Calculated properties

Y2TaCo2 [Immm], +3% biaxial strain in the (001) plane by r2SCAN -> mean atomic volume 20 Å³/atom
CsCN [R3m, rhombohedral] by LDA -> mean atomic volume 22 Å³/atom
Fe2PtNi3 [P4/mmm, tetragonal], (001) in-plane biaxial strain of -1.6% by PET-OMat-S (machine-learned potential) -> mean atomic volume 12 Å³/atom
RhCo6 [C2/m, monoclinic] by PBEsol -> mean atomic volume 11 Å³/atom
Ca2RuO4 [Cmce, orthorhombic], under 4 GPa pressure by MACE-MPA-0 (machine-learned potential) -> mean atomic volume 12 Å³/atom; vs observed: Ca2RuO4 (Pbca) at ambient pressure: volume = 12.69 Å³/atom (diffraction)
HgMg3S3Te [P3m1, trigonal] by r2SCAN -> mean atomic volume 26 Å³/atom
C14H8ClNO2 [P2_12_12_1, orthorhombic], under 1.5 GPa pressure by HSE06+D3(BJ) (remark: doubtful: the cell isn't fully relaxed) -> mean atomic volume 10 Å³/atom; vs observed: C14H8ClNO2 (P212121) at ambient pressure: volume = 10.99 Å³/atom (294 K, diffraction)
Zr3Bi2Sb [Cmcm, orthorhombic] by r2SCAN -> mean atomic volume 25 Å³/atom